According to PET-OMAD-S (machine-learned potential), trigonal HfMoCP (space group P3m1) (remark: without LO-TO splitting) has a highest zone-center phonon frequency of 603 cm-1.
According to Stillinger-Weber (force field), trigonal Cd2Hg2S3Se (space group P3m1) (-2% (10-10) biaxial strain) has a volume of 25 Å³/atom.
At the DFT-PBE level, rhombohedral Au2In3Sb (space group R3m) (-1.5% (0001) biaxial strain) shows a density of states within about 0.2 eV of the Fermi level of 0.402 states/eV per atom and a mean in-plane stress, positive in tension of -0.858 GPa.
According to DFT (LDA), hcp Ru (at 2.5 GPa) has a density of states within about 0.2 eV of the Fermi level of 0.771 states/eV per atom and a mean Fermi velocity of 6.759 10⁵ m/s.
At the DFT-PBEsol level, tetragonal Sr2ZrRuO6 (space group I4/m) (under uniaxial strain of +1.2% in the [100] direction) shows a volume of 13 Å³/atom.
At the DFT-PBEsol level, orthorhombic NiW (space group Pmm2) (-1% (001) biaxial strain) shows a longest distance from Ni to its first shell of neighbours of 3.040 Å and a strain normal to the (001) plane of 1.086 %.
According to SevenNet-l3i5 (machine-learned potential), tetragonal TiAlSb2 (space group P-4m2) has a formation energy of 0.0 eV/atom.
At the DFT-PBEsol level, tetragonal Ba2RuSnO6 (space group P4/mmm) shows a formation energy of -2.1 eV/atom.
At the DFT (r2SCAN) level, hexagonal BaTiTe3 (space group P63/mmc) (+1% (0001) biaxial strain) shows a lattice constant a of 7.765 Å, a lattice constant c of 6.333 Å, a density of 5.705 g/cm³, a mean distance to the nearest neighbour of 2.995 Å, a shortest distance from Te to its first shell of neighbours of 2.781 Å and a longest distance from Te to its first shell of neighbours of 2.781 Å.
According to mBJ, orthorhombic Ge2ZrTiO6 (space group Amm2) has a mean electron effective mass of 2.04 m_e.
At the DFT-PBE level, orthorhombic ordered Ge0.375Si0.625 (space group Amm2) (-2% (100) biaxial strain) (remark: doubtful: the gap is so narrow that the bands may be inverted) shows a hole mass (harmonic mean over directions) of 0.177 m_e.
At the PET-OMat-S (machine-learned potential) level, SiGe (space group P-3m1) (+0.8% biaxial strain in the (11-20) plane) shows a lowest optical phonon at the zone centre (negative if imaginary) of 85.55 cm⁻¹.
According to PBE+D3(BJ), monoclinic ZrCl4 (space group P2/c) (at 6 GPa) has a volume of 22 Å³/atom. In the lab, ZrCl4 (P2/c) at ambient pressure shows a volume of 27.82 Å³/atom (diffraction).
At the DFT-PBEsol level, cubic Mn2SiO4 (space group Fd-3m) (at the lattice parameters of Co2SiO4) shows a mean distance to the nearest neighbour of 1.765 Å and a mean distance from the Mn site to its 6 nearest neighbours of 2.088 Å.
At the DFT-PBE level, cubic Sc3PbC (space group Pm-3m) (-1.5% (001) biaxial strain) shows a volume of 19 Å³/atom.
According to r2SCAN+rVV10, 2H-WSe2 (+2.4% (0001) biaxial strain) has an energy relative to the unstrained cell of 16.98 meV/atom and a mean in-plane stress, positive in tension of 5.338 GPa.
According to DFT-PBE, Ga2PSb (space group P-4m2) has a density of 4.820 g/cm³, a mean distance to the nearest neighbour of 2.496 Å, a lattice constant a of 4.138 Å, a lattice constant c of 5.878 Å and a mean distance from the Ga site to its 4 nearest neighbours of 2.541 Å.
According to DFT-PBE, hexagonal Hf3Sb2S3 (space group P-62m) (remark: doubtful: it includes the strain energy of another functional's geometry) has a formation energy of -1.0 eV/atom.
According to PBE+D3(BJ), trigonal ordered GaSe0.25S0.75 (space group P3m1) (+1.6% (0001) biaxial strain) has a mean electron effective mass of 0.16 m_e.
According to DFT-PBEsol, cubic Cs2SeBr6 (space group Fm-3m) (under uniaxial strain of +2.4% in the [111] direction) has a calculated smallest direct gap of 2.029 eV.
At the HSE06@PBE level, AlInGa4N6 (space group Cm) shows a calculated smallest direct gap of 2.688 eV.
At the DFT-PBEsol level, monoclinic Ga2NP (space group Pm) (-1% (100) biaxial strain) shows a calculated band gap of 0.0 eV.
At the DFT (LDA) level, trigonal TaSnPtS6 (space group P3m1) (at 2 GPa) shows a density of states within about 0.2 eV of the Fermi level of 0.229 states/eV per atom.
At the DFT-PBE level, monoclinic Ir3Ni5Ge2Si6 (space group Pm) (-1% (001) biaxial strain) shows a density of states within about 0.4 eV of the Fermi level of 0.302 states/eV per atom, an energy relative to the unstrained cell of 2.314 meV/atom and a mean in-plane stress, positive in tension of -2.755 GPa.